Simulation summary

TaMoN2 (space group No. 150) was studied in PET-OMAD-S (machine-learned potential) (remark: without LO-TO splitting), where its ω_max(Γ) equals 691 1/cm.

Within r2SCAN+rVV10, ZrCuGa2 (space group No. 129) is found to have a calculated VBM–CBM gap of 0.00 eV.

laitakarite (Bi4Se3) (-1.5% uniaxial strain parallel to [1-100]) was studied in GFN1-xTB (tight binding), where its cell volume per atom equals 27.4 A^3/atom. In the lab, unstrained Bi4Se3 (R-3m) shows a volume of 30.08 Å³/atom (diffraction).

LiAlS2 (space group P-3m1) was studied in DFT-PBEsol, where its lowest ω_opt(Γ) (< 0 if imaginary) equals 194.2 1/cm, its direction-averaged optical dielectric constant equals 6.006, its directionally averaged long-wavelength refractive index equals 2.451 and its extraordinary minus ordinary refractive index equals -0.168.

Within LC-ωPBE, Sr4Ga6O12Te (space group I-43m) (on the lattice of Sr4Al6O12Te) (remark: without LO-TO splitting) is found to have an ω_max(Γ) of 906 1/cm.

Au2Cu2SnSb (space group No. 160) was studied in DFT-PBEsol, where its lowest ω_opt(Γ) (< 0 if imaginary) equals 46.41 1/cm.

CaIn2Zn3 (space group No. 123) was studied in DFT-HSE06, where its largest normal-mode wavenumber at the simulation cell's Brillouin-zone center equals 177.7 1/cm.

ScNi4Ag (space group No. 216) was studied in PET-OMat-S (machine-learned potential) (remark: without LO-TO splitting), where its ω_max(Γ) equals 347 1/cm.